[DFT-PBEsol] BiInO₄ [No. 13]: formation enthalpy = -1.18 eV per atom
[DFT (LDA)] ZrSe2 [I-42d]: volume = 29.4 Å3/atom
[DFT-r2SCAN] BaAu2PbTe4 [I222] (remark: without LO-TO splitting): highest phonon wavenumber at q = 0 (without LO–TO splitting) = 178 cm⁻¹
[SevenNet-0 (machine-learned potential)] AlAuSe₂ [No. 13]: elastic-constant Debye temperature T_D = 185.7 K
[OFR2] Ir2Pt [I4/mmm]: N(E) within ~0.2 eV of E_F = 1.232 states/eV per atom, mean Fermi speed = 4.810 10⁵ m/s
[DFT-HSE06] Al₂Ca₃O₆ [No. 139], P = 6 GPa: volume = 11.0 Å3/atom [experiment: Al2Ca3O6 (Pm-3m) at ambient pressure: volume 13.43 Å³/atom (diffraction)]
[DFT-r2SCAN] CaInP [No. 156]: formation enthalpy = -0.81 eV per atom
[r2SCAN+rVV10] GeSc2Te4 [R-3m], +0.5% biaxial strain in the (0001) plane: (0001) out-of-plane strain = -0.339 %